formula	symmetry	case	measured	method	result
Cu2HgSnTe2S2(010) slab	P1, #1	-	-	r²SCAN+rVV10	surface energy per unit area 0.44 J/m^2
trigonal Hf<sub>6</sub>C<sub>2</sub>N<sub>3</sub>	P-31m	-	-	PBEsol	G 149 GPa; Young's modulus E 367 GPa
Sc5Ge2Sb2	Cmce	(100) surface	-	RPBE	adsorption energy of atomic oxygen at the GGA-RPBE level -2.319 eV
orthorhombic Cs<sub>3</sub>KEu<sub>4</sub>Mo<sub>8</sub>O<sub>32</sub>	F222	-	-	r2SCAN	formation energy -2.48 eV per atom
monoclinic KSbP<sub>2</sub>S<sub>6</sub>	P2<sub>1</sub>	-	-	r²SCAN+rVV10	B<sub>0</sub> 19 GPa
Ag6SiO4(SO4)	I41/amd	interstitial Al	-	the study of a defect (r²SCAN, against HSE06's band edges)	defect formation energy for a midgap Fermi level, minimized over the allowed atomic chemical potentials 5.60 eV; ΔE<sub>f</sub> of the interstitial (E<sub>F</sub> at mid-gap, μ of the pure element) -2.16 eV
rhombohedral AgScSeS	R3m	-	-	r²SCAN+rVV10	density 4.97 g cm⁻³; formation energy ΔE<sub>cp</sub> relative to the most competing phases 29 meV atom⁻¹; cohesive energy (E<sub>coh</sub>) 4.64 eV per atom
tetragonal MnCo<sub>5</sub>Ga<sub>4</sub>	P4/mmm	(105) surface	-	r2SCAN	surface energy per unit area 1.80 J/m^2
malayaite (CaSnSiO<sub>5</sub>)	-	-	-	HSE06	computed band gap E<sub>g</sub> 5.35 eV
rhombohedral K<sub>2</sub>Sn(SeO<sub>4</sub>)<sub>2</sub>	R-3m	-	-	HSE06	computed E<sub>g</sub> (direct) 4.83 eV; computed E<sub>g</sub>^SOC 4.37 eV
trigonal AgAsTeO<sub>6</sub>	P312	-	-	HSE06	computed band gap E<sub>g</sub> 2.12 eV
tetragonal MnCo<sub>2</sub>Ga<sub>3</sub>	P4/mmm	-	-	r2SCAN	density 8.51 g cm⁻³; formation energy ΔE<sub>cp</sub> relative to the most competing phases 54 meV atom⁻¹; cohesive energy (E<sub>coh</sub>) 3.69 eV per atom; total density of states (TDOS) at E<sub>F</sub> 0.44 per eV per atom
tetragonal Cu<sub>2</sub>BeGeTe<sub>4</sub>	I-4	-	-	HSE06 with spin-orbit coupling where it matters, averaged at 300 K, over all directions	direction-averaged hole mass from HSE06 0.37 m_0
rhombohedral Ti<sub>3</sub>Nb<sub>3</sub>Sn<sub>2</sub>	R32	-	-	r2SCAN	formation energy -0.28 eV per atom
cubic Tl<sub>24</sub>Mg<sub>3</sub>ZnCl<sub>32</sub>	Pm-3m	-	-	HSEsol	net magnetization 0.00 μ_B/atom
Sr4Hg3Sb	I4/mmm	(101) surface	-	r2SCAN	work function φ 2.69 eV
cubic Cs<sub>2</sub>KSbCl<sub>6</sub>	Fm-3m	-	-	HSE06	computed E<sub>g</sub> (direct) 4.20 eV; computed E<sub>g</sub>^SOC 4.05 eV
tetragonal Hg<sub>8</sub>Tl	I4/mmm	-	-	r²SCAN+rVV10	density 13.03 g cm⁻³; formation energy ΔE<sub>cp</sub> relative to the most competing phases -3 meV atom⁻¹; cohesive energy (E<sub>coh</sub>) 0.95 eV per atom; total density of states (TDOS) at E<sub>F</sub> 0.20 per eV per atom
NbCoRu	I4mm	-	-	r2SCAN	net magnetization 0.62 μ_B/atom
orthorhombic TaReSi	Pnma	(112) surface	-	r²SCAN+rVV10	surface energy per unit area 2.57 J/m^2
cubic ScHf<sub>3</sub>N<sub>4</sub>	Pm-3m	Co<sub>i</sub> center	-	r2SCAN	binding energy for single-Co insertion -6.31 eV; relaxation volume of one Co interstitial 15.7 Å³; change in total magnetization of the cell upon insertion of one Co atom 0.00 μ_B
trigonal Fe<sub>2</sub>Co<sub>3</sub>Ga	P-3m1	(10-14) surface	-	r2SCAN	ΔE<sub>ads</sub>(H<sub>2</sub>O) at the r²SCAN level -0.49 eV; ΔE<sub>ads</sub>(NH<sub>3</sub>) at the r²SCAN level -0.87 eV; r²SCAN relative adsorption energy ΔΔE_ads(H<sub>2</sub>O − NH<sub>3</sub>) 0.383 eV
monoclinic Na<sub>2</sub>In<sub>2</sub>SiS<sub>6</sub>	Cc	-	volume = 24.43 Å³/atom (293 K, diffraction)	r2SCAN	atomic volume 25.3 Å^3/atom
monoclinic Sc<sub>3</sub>ZrO<sub>6</sub>	P2<sub>1</sub>/m	-	-	r²SCAN+rVV10	density 4.87 g cm⁻³; formation energy ΔE<sub>cp</sub> relative to the most competing phases 59 meV atom⁻¹; cohesive energy (E<sub>coh</sub>) 7.32 eV per atom; total density of states (TDOS) at E<sub>F</sub> 0.06 per eV per atom